- NaCl-type cerium nitride: r2SCAN+rVV10 Ce spin moment 0.56 Bohr magnetons
- hexagonal gallium nitride: AM05 elastic stiffness c33 376 GPa, elastic stiffness c44 92.6 GPa, elastic stiffness c66 109 GPa; vs measured: C33 = 390 GPa (wurtzite, 298 K), C44 = 105 GPa (wurtzite, single crystal, bulk), C66 = 122 GPa (wurtzite, Brillouin scattering)
- Sr2CuO2Cl2 (I4/mmm): r²SCAN volume 17.7 Å³ per atom; vs measured: volume = 17.63 Å³/atom (diffraction)
- zvyagintsevite (Pd3Pb): vdW-DF2 volume 19.6 Å³ per atom; vs measured: volume = 16.16 Å³/atom (diffraction)
- KEuPSe4 (P21/m): optB88-vdW ΔH_f -1.02 eV/atom
- HfRh (Pm-3m): optB86b-vdW magnetic moment per atom 0.00 μB/atom
- cuprous chromite (R-3m): vdW-DF-cx Cr spin moment 2.27 Bohr magnetons; vs measured: ordered moment = 2.8 μB (single crystal, for Cr, 5 K, neutron diffraction)
- orthorhombic LaFeO3 (Pnma): vdW-DF2 (remark: in its own antiferromagnetic order) magnetic moment per atom 0.00 μB/atom; vs measured: saturation moment per atom = 0.0088 μB (orthorhombic perovskite, single crystal, in a saturating field, weak ferromagnetic moment of canted antiferromagnet)
- zinc-blende ZnS (F-43m): HSEsol volume 19.3 Å³ per atom; vs measured: volume = 19.84 Å³/atom (diffraction)
- spinel cadmium indium sulfide: vdW-DF2 ΔH_f -0.64 eV/atom
- Fe2B2O5 (P-1): vdW-DF2 ΔH_f -2.00 eV/atom
- Mg7Si4O14(OH)2 (C2): revPBE isotropic shear modulus 76.8 GPa, Young's modulus of a randomly oriented polycrystal 189 GPa, ν (polycrystalline) 0.233